Q: What does r2SCAN+SOC give for Ni2Si2Zr (I4/mmm) (biaxially strained by +2.4% in the (001) plane)?
A: The volume is 13.9 Å³/atom.
In experiments on unstrained Ni2Si2Zr (I4/mmm), the volume is 13.61 Å³/atom (diffraction).

Q: What does PET-OMat-S (machine-learned potential) give for ordered HgS0.75Te0.25 (Pmn21)?
A: The shear modulus (Hill average) is 13.56 GPa, the Young's modulus (Hill average) is 36.91 GPa, the Poisson's ratio (Hill average) is 0.361, the longitudinal speed of sound in a polycrystal is 2.927 km/s, the transverse speed of sound in a polycrystal is 1.365 km/s and the elastic Debye temperature is 148.5 K.

Task: estimate the SCAN result for Ag2CdGeS3Se (Cm) (remark: doubtful: it includes the strain energy of another functional's geometry).
Answer: formation energy -0.40 eV/atom

Task: estimate the DFT-HSE06 result for GaGeKS4 (I-4).
Answer: volume 26.3 Å³/atom

Task: estimate the HSE12s result for AgAuSc (I4mm) (ε_[110] = -1%, uniaxial).
Answer: volume 18.5 Å³/atom

Task: estimate the r2SCAN+D3(BJ)-ATM result for BiNaO6Ti2 (Imm2) (lattice fixed to that of NaBiHf2O6).
Answer: lowest optical phonon at the zone centre (negative if imaginary) -34.76 cm⁻¹, mean electronic relative permittivity 5.279 and long-wavelength refractive index (mean over directions) 2.298
When Na0.5Bi0.5TiO3 (alloy, R3c) is measured, the refractive index is 2.346 (film, at 2066 nm, ellipsometry).

Task: estimate the AM05 result for ordered Hf0.5Ti0.5C (Pmmn).
Answer: volume 11.1 Å³/atom

Task: estimate the rVV10 result for CCl2F2 (Fdd2).
Answer: lowest optical phonon at the zone centre (negative if imaginary) 19.49 cm⁻¹

Task: estimate the r2SCAN+rVV10 result for C4NbTa2Ti (P4/mmm) (remark: doubtful).
Answer: density of states within about 0.2 eV of the Fermi level 0.331 states/eV per atom

Q: What does DFT-HSE06 give for Cl6CsNaSr2 (R3)?
A: The calculated band gap is 6.43 eV.

Task: estimate the DFT-HSE06 result for CGe2Pt3Ti3 (I-4m2).
Answer: calculated band gap 1.32 eV

Task: estimate the DFT-PBEsol result for Mn10PbSi (C2/m) (remark: doubtful).
Answer: volume 11.8 Å³/atom

Task: estimate the PET-OMat-S (machine-learned potential) result for MgPd2Ru (P4/mmm).
Answer: elastic constant C44 76.42 GPa, Poisson's ratio (Hill average) 0.349, longitudinal speed of sound in a polycrystal 4.731 km/s, transverse speed of sound in a polycrystal 2.278 km/s and elastic Debye temperature 307.4 K

Q: What does AM05 give for BaCa2Sr2Te5 (C2/m) (remark: doubtful: it includes the strain energy of another functional's geometry)?
A: The formation energy is -1.66 eV/atom.

Q: What does DFT-HSE06 give for Cs2I2OS5 (Cm)?
A: The calculated band gap is 2.37 eV.

Q: What does DFT-HSE06 give for Cl6CsLiTe (P312) (pressurized to 8 GPa)?
A: The calculated band gap is 2.88 eV.

Q: What does MACE-MPA-0+D3(BJ) (machine-learned potential) give for CuInMn2S4 (I-42m)?
A: The volume is 21.0 Å³/atom.

Q: What does DFT-HSE06 give for GeSrTe2 (R-3m)?
A: The calculated smallest direct gap is 2.165 eV and the hole mass (harmonic mean over directions) is 0.546 m_e.

Task: estimate the HSE03 result for Ag2CuIn (P4/mmm).
Answer: density of states within about 0.2 eV of the Fermi level 0.237 states/eV per atom and mean Fermi velocity 13.81 10⁵ m/s

Q: What does mBEEF give for YNiP (P63/mmc)?
A: The density of states within about 0.2 eV of the Fermi level is 0.470 states/eV per atom.

Task: estimate the r2SCAN+rVV10 result for NbMo2Se2Te4 (P3m1) (at 1.5 GPa).
Answer: volume 24.2 Å³/atom

Task: estimate the TASK result for ordered MgTe0.75S0.25 (Cm).
Answer: calculated smallest direct gap 3.971 eV

Q: What does Tersoff (force field) give for zinc-blende SiGe (F-43m) (+3.6% uniaxial strain along [001])?
A: The energy relative to the unstrained cell is 9.262 meV/atom and the uniaxial stress, positive in tension is 3.918 GPa.

Task: estimate the DFT-r2SCAN result for In3Au4Zn (P4/mmm).
Answer: formation energy -0.12 eV/atom